First-principles data

BeCd3O4 [Pmn21] by HSE06 hybrid DFT -> calculated largest eigenvalue gap in the neighborhood of the Fermi level 1.841 eV, calculated HOMO-LUMO energy gap ΔEHL 1.841 eV
SrI4 [P-1], neutral I vacancy (VI) (next to 2 I and 1 Sr), 30-atom simulation cell by mTASK -> calculated largest eigenvalue gap in the neighborhood of the Fermi level 2.363 eV, calculated HOMO-LUMO energy gap ΔEHL 0.000 eV
Sr5CaO6 [C2/m], substitutional P on the O site (PO) (site 2 of 2), substituted fraction x = 1/24 by DD-RSH-CAM (remark: doubtful) -> calculated largest eigenvalue gap in the neighborhood of the Fermi level 2.719 eV
Cd5HgSe5Te [Cm], neutral Se vacancy (site 5 of 5), 36-atom cell by DFT (PBEsol) -> calculated largest eigenvalue gap in the neighborhood of the Fermi level 0.681 eV, calculated HOMO-LUMO energy gap ΔEHL 0.681 eV
KYGeS4 [P2_1] by TPSSh -> calculated largest eigenvalue gap in the neighborhood of the Fermi level 3.302 eV, calculated HOMO-LUMO energy gap ΔEHL 3.302 eV [observed: band gap = 3.15 eV]
Mg11MnB4N12 [Cm], near configuration by HSE06 hybrid DFT -> calculated largest eigenvalue gap in the neighborhood of the Fermi level 0.790 eV, calculated HOMO-LUMO energy gap ΔEHL 0.790 eV, total spin moment per cell 8 μB, maximum local spin moment 4.078 μB
LaNbO4 [I41/a], Re substituting for Nb, 1 in 8 by HSE06 hybrid DFT (remark: doubtful) -> calculated largest eigenvalue gap in the neighborhood of the Fermi level 2.437 eV [observed: undoped LaNbO4 (monoclinic fergusonite, C2/c): band gap = 4.35 eV (powder, UV-vis diffuse reflectance)]
Cd4Zn3S7 [Imm2] by HSE06 hybrid DFT -> calculated largest eigenvalue gap in the neighborhood of the Fermi level 2.409 eV, calculated HOMO-LUMO energy gap ΔEHL 2.409 eV
kagome-staircase nickel orthovanadate, substitutional Mo on the vanadium site (Mo(V)), substituted fraction x = 1/4 by HISS (remark: doubtful) -> calculated largest eigenvalue gap in the neighborhood of the Fermi level 1.996 eV [observed: undoped Ni3V2O8 (Kagome staircase, commensurate antiferromagnetic state, Cmce): band gap = 2.35 eV (single crystal, 1.6 K, optical absorption)]
HfSn2Se6 [P-3m1], neutral Se vacancy (VSe) (site 3 of 3), 36-atom simulation cell by HISS -> calculated largest eigenvalue gap in the neighborhood of the Fermi level 0.885 eV, calculated HOMO-LUMO energy gap ΔEHL 0.885 eV
CsKSiH6 [F-43m], neutral K interstitial (K(i)), 72-atom simulation cell by MS1 (remark: doubtful: the moment doesn't fit the electron count, so bands are partly filled on this k-mesh) -> calculated largest eigenvalue gap in the neighborhood of the Fermi level 2.800 eV, calculated HOMO-LUMO energy gap ΔEHL 0.000 eV
Zn2SSe [Pmm2], neutral Li interstitial, 24-atom cell by PBEsol+D3(BJ) -> calculated largest eigenvalue gap in the neighborhood of the Fermi level 1.667 eV, calculated HOMO-LUMO energy gap ΔEHL 0.000 eV
VNb4O12 [P1] by HISS (remark: doubtful) -> calculated largest eigenvalue gap in the neighborhood of the Fermi level 4.242 eV
Sc2CrH6 [Fm-3m] by r2SCAN+rVV10 -> calculated largest eigenvalue gap in the neighborhood of the Fermi level 0.756 eV, calculated HOMO-LUMO energy gap ΔEHL 0.756 eV
zinc oxide (ZnO) [P3m1] by DD-RSH-CAM -> calculated largest eigenvalue gap in the neighborhood of the Fermi level 3.821 eV, calculated HOMO-LUMO energy gap ΔEHL 3.821 eV [observed: ZnO (P63mc): band gap = 3.37 eV (powder, 10 K, photoluminescence)]
Cu2HgSiS4 [Pmn2_1] by evGW0@PBEsol -> calculated largest eigenvalue gap in the neighborhood of the Fermi level 1.111 eV, calculated HOMO-LUMO energy gap ΔEHL 1.111 eV
HfZr2S4Se2 [P-3m1], neutral Se-on-S antisite (next to 3 Zr), 36-atom cell by DFT-LDA -> calculated largest eigenvalue gap in the neighborhood of the Fermi level 0.356 eV, calculated HOMO-LUMO energy gap ΔEHL 0.356 eV
Cs2AgNbS4 [P-1], substitutional Pb on the Ag site (PbAg), substituted fraction x = 1/4 by DD-PBE0 (remark: doubtful) -> calculated largest eigenvalue gap in the neighborhood of the Fermi level 1.980 eV
MgZnGa4O8 [C2/m], neutral O vacancy (VO) (next to 3 Ga and 1 Zn), 28-atom simulation cell by DD-RSH-CAM -> calculated largest eigenvalue gap in the neighborhood of the Fermi level 3.362 eV, calculated HOMO-LUMO energy gap ΔEHL 3.362 eV [observed: undoped Zn0.5Mg0.5Ga2O4 (alloy, spinel, Fd-3m): optical gap = 4.75 eV (single crystal, pseudo-direct, optical absorption)]
cubic calcium metasilicate perovskite [Pm-3m], substitutional Se on the O site (SeO), substituted fraction x = 1/24 by DFT-LDA -> calculated largest eigenvalue gap in the neighborhood of the Fermi level 2.302 eV, calculated HOMO-LUMO energy gap ΔEHL 2.302 eV
BeInAlSe4 [I-4], neutral Al-on-Be antisite (AlBe), 56-atom simulation cell by r2SCAN meta-GGA -> calculated largest eigenvalue gap in the neighborhood of the Fermi level 2.036 eV, calculated HOMO-LUMO energy gap ΔEHL 0.000 eV
AgP2VS6, Mg substituting for P in a sheet, 1 in 4 by HSE06 hybrid DFT (remark: not the ground state) -> calculated largest eigenvalue gap in the neighborhood of the Fermi level 0.744 eV, calculated HOMO-LUMO energy gap ΔEHL 0.744 eV, total spin moment per cell 3 μB, maximum local spin moment 1.853 μB
germanium disulfide (GeS2) [P4_2/nmc], substitutional Te on the S site (TeS), substituted fraction x = 1/16 by DD-r2SCANH -> calculated largest eigenvalue gap in the neighborhood of the Fermi level 1.708 eV, calculated HOMO-LUMO energy gap ΔEHL 1.708 eV [observed: undoped GeS2 (phase not stated): band gap = 3.4 eV]
CaYO2Cl [C2/m], substitutional Br on the Cl site (BrCl), substituted fraction x = 1/6 by GW (G0W0@r2SCAN) -> calculated largest eigenvalue gap in the neighborhood of the Fermi level 5.734 eV, calculated HOMO-LUMO energy gap ΔEHL 5.734 eV